Computed values

## InP, (110) film, about 8 Å thick, with Sb for the outermost P
HSE03 results
CBM depth below vacuum: 3.62 eV

## zinc-blende GaSb, (110) slab, d_slab = 8.8 Å
DFT-PBE results
CBM depth below vacuum: 4.02 eV
experiment: electron affinity 4.06 eV (single crystal, (110) face, photoelectric threshold minus gap)

## ScGeSbTe4, sheet
vdW-DF results
remark: doubtful
CBM depth below vacuum: 4.48 eV

## MgZn2O3, (010) film, about 15 Å thick ({110} on the underlying cubic axes)
DFT-PBE results
CBM depth below vacuum: 4.50 eV

## InAlSb₂ (space group R3m, No. 160), (11-20) slab, d_slab = 9.0 Å
DFT-PBE results
CBM depth below vacuum: 3.96 eV

## ZrSSe (space group P63mc), sheet, 1 layer
RPBE results
CBM depth below vacuum: 5.58 eV

## A-type Lu2O3 (space group P-3m1), (0001) surface, 11.5 Å film
DFT-PBEsol results
CBM depth below vacuum: 2.99 eV
experiment: Lu2O3 (Ia-3): electron affinity 2 eV

## ZrSnS₄ (space group P2/m, No. 10), 2D slab, 1 layer thick
rVV10 results
CBM depth below vacuum: 6.47 eV

## Cd₂SSe (space group R3m, No. 160), (11-20) slab, d_slab = 8.4 Å
DFT-PBE results
CBM depth below vacuum: 4.26 eV

## zinc-blende ZnSe (space group F-43m, No. 216), (110) slab, d_slab = 10.0 Å
HSE06@PBE results
CBM depth below vacuum: 3.53 eV
experiment: electron affinity 4.12 eV ((110) face, photoemission ionisation energy minus band gap)

## Pb₃S₂Se (space group Immm, No. 71), (001) slab, d_slab = 19.0 Å
DFT-r2SCAN results
CBM depth below vacuum: 4.00 eV

## w-BN (space group P63mc), (10-10) surface, 8.8 Å film
DFT-PBEsol results
CBM depth below vacuum: 2.71 eV
experiment: BN (cubic, F-43m): electron affinity -0.3 eV

## Ge₂SiC₃ (space group Cm, No. 8), (010) slab, d_slab = 9.6 Å
DFT-PBE results
CBM depth below vacuum: 4.45 eV

## 1T-SnSe2 (space group P-3m1), sheet, 5 layers
DFT-r2SCAN results
CBM depth below vacuum: 5.35 eV
experiment: SnSe2 (P-3m1): electron affinity 5.18 eV (n-type)

## GaTeCl (space group Pnnm, No. 58), 2D slab, 3L
PBE+D3 results
CBM depth below vacuum: 4.26 eV

## alpha-SnO (space group P4/nmm, No. 129), 2D slab, 2L
rev-vdW-DF2 results
CBM depth below vacuum: 3.55 eV
experiment: SnO (P4/nmm): electron affinity 3.8 eV (printed film about 4 nm thick, UPS)

## GaAlN₂ (space group P-4m2, No. 115), (100) slab, d_slab = 4.7 Å
DFT-PBEsol results
CBM depth below vacuum: 4.02 eV

## CsI (space group Fm-3m, No. 225), (110) slab, d_slab = 5.4 Å
PBE+D3(BJ) results
CBM depth below vacuum: 1.55 eV
experiment: CsI (Pm-3m): electron affinity 0.1 eV

## InGaN₂ (space group R3m, No. 160), (11-20) slab, d_slab = 6.7 Å
DFT-PBEsol results
CBM depth below vacuum: 4.56 eV

## InScO₃ (space group C2/m, No. 12), (001) slab, d_slab = 13.1 Å
optB88-vdW results
CBM depth below vacuum: 4.07 eV

## HfSnS₄ (space group C2/m, No. 12), 2D slab, 1 layer thick
rSCAN results
CBM depth below vacuum: 6.30 eV

## Al₃NPAs (space group P3m1, No. 156), (11-20) slab, d_slab = 3.7 Å
DFT-PBE results
CBM depth below vacuum: 3.70 eV

## CsCNS (space group Pnma, No. 62), (100) slab, d_slab = 4.1 Å
DFT-r2SCAN results
CBM depth below vacuum: 1.13 eV

## MgCdZn3Se5 (space group Imm2), (100) surface, 8.2 Å film
HSEsol results
CBM depth below vacuum: 3.70 eV

## Rb2S, (111) film, about 9 Å thick, with K for the outermost Rb
DFT-PBE results
CBM depth below vacuum: 1.42 eV

## tetragonal SrTiO₃, (100) slab, d_slab = 5.6 Å
PBE+U results
CBM depth below vacuum: 1.70 eV
experiment: SrTiO3 (Pm-3m): electron affinity 3.9 eV

## alpha-quartz SiO₂ (space group P3₂21, No. 154), (0001) slab, d_slab = 5.5 Å
DFT-PBEsol results
CBM depth below vacuum: 5.04 eV
experiment: SiO2 (phase not stated): electron affinity 0.9 eV

## SnGeSSe (space group R3m, No. 160), (11-20) slab, d_slab = 8.0 Å
DFT-PBEsol results
CBM depth below vacuum: 3.98 eV

## zinc-blende GaAs, (110) slab, d_slab = 10.0 Å
PBEsol+D3(BJ) results
CBM depth below vacuum: 4.25 eV
experiment: electron affinity 4.07 eV (single crystal, (110) face, photoelectric threshold minus gap)

## CGeSi₄ (space group Imm2, No. 44), (010) slab, d_slab = 3.6 Å
DFT-PBE results
CBM depth below vacuum: 4.17 eV

## As₂Se₃, neutral As vacancy in a sheet, supercell of 30 atoms
DFT-PBEsol results
remark: doubtful
CBM depth below vacuum: 4.67 eV

## wurtzite AlP, (10-10) slab, d_slab = 16.6 Å
PBE+D3 results
CBM depth below vacuum: 3.86 eV